Q: What does r2SCAN give for Ba-site Sr (Sr_Ba) in Ba3Ac (P63/mmc, No. 194) (1/18 substitution)?
A: The D(E) averaged from about 0.4 eV below to about 0.4 eV above EF is 1.734 states/eV per atom.

Q: What does PBE give for As substituting for Se in a sheet of SiSSe (1 in 12) (remark: doubtful)?
A: The total spin moment per cell is 0.987 μB.

Q: What does MACE-MPA-0 (machine-learned potential) give for a sheet of MnBi2Te4 (R-3m) (1 layer) (remark: doubtful: it includes the strain energy of another functional's geometry)?
A: The formation enthalpy is -0.21 eV/atom.

Task: estimate the PET-OMAD-S+D3(BJ) (machine-learned potential) result for WMoTe2Se2 (Pm, No. 6).
Answer: cell volume per atom 21.0 Å³/atom

Q: What does r2SCAN give for neutral interstitial H (H_i) in HfZrTiGeO8 (I-4, No. 82) (periodic cell with 24 atoms) (remark: doubtful)?
A: The total spin moment per cell is 0.046 μB and the maximum local spin moment is 0.455 μB.

Q: What does optB88-vdW give for the (001) surface of ZnSb2 (Pa-3) (9.8 Å film) (remark: doubtful: it includes the strain energy of another functional's geometry)?
A: The specific surface energy is 0.54 J/m2.

Q: What does PBEsol give for Pd (palladium) (Fm-3m, No. 225)?
A: The unit-cell edge length a is 3.882 Å.
In the lab, it shows a = 3.89 Å (fcc, 298 K).

Task: estimate the LDA result for neutral interstitial H (H_i) in HfSiC2 (P63mc, No. 186) (+0.8% biaxial epitaxial strain on (0001) (ordered-phase indexing), 32-atom simulation cell).
Answer: calculated maximum gap around the Fermi energy 1.031 eV and calculated electronic gap between occupied and empty levels 0.000 eV

Q: What does PBEsol give for Fe2B (iron hemiboride) (I4/mcm, No. 140)?
A: The D(E) averaged from about 0.4 eV below to about 0.4 eV above EF is 0.865 states/eV per atom, the spin polarisation of the electronic states near the Fermi level is -6.25 % and the maximum local spin moment is 1.655 μB.
Measurements on it find an ordered moment of 1.9 μB (tetragonal CuAl2-type, for Fe).

Task: estimate the PBEsol result for Sr4ZrTiMn2O12 (I4/mmm, No. 139) (remark: not the ground state; doubtful).
Answer: D(E) averaged from about 0.4 eV below to about 0.4 eV above EF 0.130 states/eV per atom and spin polarisation of the electronic states near the Fermi level 83.23 %

Task: estimate the PET-OMat-S (machine-learned potential) result for Te-site Sb (Sb_Te) (site 6 of 6) in Mo2SeTe3 (P3m1, No. 156) (1/18 substitution) (remark: doubtful: it includes the strain energy of another functional's geometry).
Answer: substitution energy 0.86 eV

Task: estimate the PBE+D3(BJ) result for a nanosheet of BiVC2 (P3m1, No. 156) (2 monolayers).
Answer: cleavage energy 0.66 J/m2